Calculated properties

According to DFT (r2SCAN), a Si atom occupying an As lattice site (site 1 of 8) in InGa3As4 (Cm) (1 in 24) (remark: doubtful: it includes the strain energy of another functional's geometry) has a substitution energy of 1.58 eV.
According to rVV10, a (10-10)-oriented slab of CdSe (cadmium selenide) (about 8 Å thick, with Te for the outermost Se) has an E_vac − E_CBM of 4.34 eV.
At the DFT-PBEsol level, rock salt sodium fluoride (Fm-3m) shows a Γ-point frequency of the computational cell's topmost phonon branch of 281.0 cm-1.
According to MACE-MPA-0 (machine-learned potential), WNb3O8 (Pmmm) has an average volume per atom of 12.3 Å³/atom.
According to rSCAN, In6Ga4P6Sb3As (Pm) (remark: doubtful: it includes the strain energy of another functional's geometry) has an energy relative to the composition-weighted average of In3Ga2P3As2 and In3Ga2P3Sb2 in their Cm forms of -2.790 meV per atom.
According to HSE06@PBE, zinc blende gallium nitride(110) surface (F-43m) (6.4 Å film) has a calculated smallest direct gap of 2.737 eV. Experimentally, bulk GaN (cubic, F-43m) has a band gap of 3.23 eV (300 K).
According to rSCAN, the neutral Be vacancy in CsBe2BO3F2 (R32) (36-atom cell, from the pure elements) (remark: doubtful: it includes the strain energy of another functional's geometry) has a formation energy of 10.96 eV.
At the hybrid DFT (HSE06) level, a (100)-oriented surface of ZrTiO4 (zirconium titanate) (C2/m) (10.1 Å film) shows a calculated electronic band gap of 3.46 eV. In the lab, bulk ZrTiO4 (alloy, Pbcn) shows a band gap of 3.65 eV (diffuse reflectance at room temperature).